First-principles data

When BaB2N2F2 (P-3) is calculated with HSE06, the calculated electronic band gap is 5.72 eV.
When ZrW2N4 (P212121) (temperature: 300) is calculated with Boltzmann equation in PET-MAD, on a structure that the potential relaxed and DFT didn't, the fractional contribution of the wave-like channel to κph at room temperature from the BTE using a machine-learning potential (MLP) is 0.44 %, the fraction of the scattering of heat-carrying phonons arising from four-phonon (4ph) processes at room temperature in a Boltzmann transport calculation with a machine learning interatomic potential (MLIP) is 2.1 %, the mean free path above which phonons carry half of the heat at room temperature (Boltzmann transport, machine-learned potential) is 119.2 nm, the κ_lat (a axis, 300 K, MLIP-BTE) is 52.11 W/(m·K), the phononic thermal conductivity κph parallel to the crystallographic b axis at room temperature from the BTE with a machine learning potential (MLP) is 49.49 W/(m·K) and the c-axis phonon thermal conductivity κph at room temperature (Boltzmann transport equation, MLFF) is 24.96 W/(m·K).
When TiNb₃Te₃I₅ (Cm, monoclinic) is calculated with r2SCAN+rVV10, the mean atomic volume is 29.9 Å^3/atom.
When Co₄RuBe₂₀Al₄Si (R3m, rhombohedral) is calculated with Meep, on r2SCAN with the gap of HSE06, the extinction ratio of the wire grid at 365 nm is 55.6 dB and the 365 nm transmittance as a wire-grid polarizer is 59 %.
We ran r2SCAN on KNa₅AlAs₃ (P2₁/c, monoclinic) and found that its mean atomic volume is 25.2 Å^3/atom.
We ran r2SCAN+U on Cs₃CuO₃ (P2₁/c, monoclinic) and found that its calculated minimum direct energy gap is 1.20 eV and its calculated band gap in the presence of spin-orbit coupling is 1.19 eV.
We ran HSE06, on the structure from r2SCAN on BeCdZn₂P₄ (Pc, monoclinic) and found that its high-frequency dielectric constant (HSE06) is 12.15.
When Cu₃AuO₂ (I4₁32, cubic) (temperature: 600, bands: hse06, carriers: electrons, doping: 19) is calculated with strained cells' levels (r2SCAN, without spin-orbit coupling), the deformation potential Ξ of the conduction band is 6.3 eV.
We ran r2SCAN+rVV10 on VSbO₃ (R-3, rhombohedral) (temperature: 300) and found that its r2SCAN BTE 4ph share of heat-carrying phonon scattering at room temperature is 2.8 % and its phonon MFP at 50% of cumulative κL at room temperature from the Boltzmann transport equation with r2SCAN is 131.6 nm.
We ran r2SCAN on Mn₃Co₄Ge (I4/mmm, tetragonal) and found that its magnetic moment per atom is 1.63 μB per atom.
Experiment gives MgTi2O5 (Cmcm) a volume of 11.37 Å³/atom (diffraction). When karrooite (magnesium dititanate) is calculated with r2SCAN+rVV10, the mean atomic volume is 11.2 Å^3/atom.
When Ag₂AuSb (I4/mmm, tetragonal) is calculated with r2SCAN, from the Fermi surface, the average plasma frequency is 7.16 eV.
When KBaPrTeS₂ (Cmcm, orthorhombic) is calculated with r2SCAN+rVV10 (remark: 4f moments left out), the magnetic moment per atom is 0.00 μB per atom.
We ran HSE06 on SnGeSb₂Te₂ (P3m1, trigonal) and found that its calculated minimum direct energy gap is 0.37 eV.
When ZrV (Pm-3m, cubic) is calculated with r2SCAN, the rms Fermi velocity is 4.24 10⁵ m/s, the unscreened plasma frequency along a is 3.33 eV, the b-axis plasma frequency is 3.33 eV and the plasma frequency along the c axis is 3.33 eV.
We ran r2SCAN+rVV10 on PoTe (P2, monoclinic) and found that its volumetric mass density is 7.84 g/cc, its energy above the lowest-energy combination of other phases is 13 meV/atom and its cohesive energy is 2.49 eV atom⁻¹.
When KLi₂Ba₄Fe₂H₁₅ (P-3m1, trigonal) is calculated with r2SCAN, the mean atomic volume is 12.4 Å^3/atom.
We ran r2SCAN+rVV10 on PbAs₂Te₄ (C2/c, monoclinic) and found that its mean atomic volume is 32.3 Å^3/atom.
When the (0001) surface plane of CaTa₂SbO₃N₃ (R3, rhombohedral) is calculated with r2SCAN, the γ_surf is 1.13 J/m^2.
As measured, Zn2SiO4 (willemite, R-3) has a band gap of 5.4 eV and a density of 4 g/cm³. When Zn2SiO4 (Pbca) is calculated with HSE06, the calculated minimum direct energy gap is 4.61 eV, the volumetric mass density is 4.53 g/cc and the energy above the lowest-energy combination of other phases is 54 meV/atom.
We ran HSE06 on Ge₂O₃ (R-3c, rhombohedral) and found that its optical dielectric constant is 3.12, its lowest zone-center optical phonon frequency is 33 cm^-1 and its highest Γ-point phonon frequency including LO–TO splitting is 964 cm^-1.
When ZnGeN2 (I-42d) (temperature: 300) is calculated with HSE06, the HSE06 BTE lattice thermal conductivity κL in the best-conducting direction at room temperature is 70.48 W/(m·K), the isotopically pure mean κL at room temperature (HSE06, BTE) is 71.62 W/(m·K), the Γ_4ph/Γ_total of heat-carrying modes (300 K, BTE, HSE06) is 3.4 %, the phonon mean free path at which the normalized cumulative κL reaches 0.5 (BTE with HSE06, T = 300 K) is 309.1 nm, the κ_lat (a axis, 300 K, HSE06 BTE) is 62.81 W/(m·K) and the lattice thermal conductivity κb at room temperature from HSE06 BTE calculations is 62.81 W/(m·K).
We ran r2SCAN+rVV10 on Ga4Sn (R-3m) and found that its modulus of elasticity in shear is 14 GPa and its tensile modulus is 40 GPa.
Experimentally, B2O3 (amorphous) has a Debye temperature of 271 K (from elastic constants, low-temperature limit). Experimentally, B2O3 (amorphous, glass) has a longitudinal speed of sound of 3.6 km/s (ultrasonic) and a transverse speed of sound of 1.933 km/s (ultrasonic). When beta-boric oxide (Cmc2₁, orthorhombic) is calculated with r2SCAN, from the elastic constants, the polycrystalline longitudinal sound velocity is 11.38 km s⁻¹, the polycrystalline shear wave velocity vs is 7.42 km s⁻¹ and the ΘD (elastic) is 1235 K.